EuGe2-type BaSi<sub>2</sub> by DFT-r2SCAN => volume per atom 25.5 Å3/atom [lab value: volume 25.20 Å³/atom (diffraction)]
akimotoite (MgSiO<sub>3</sub>) by HISS => computed maximum gap around the Fermi energy 9.444 eV, computed occupied-unoccupied gap 9.444 eV [lab value: MgSiO3 (enstatite, Pbca): band gap 8.8 eV (300 K, normal-incidence specular reflectance)]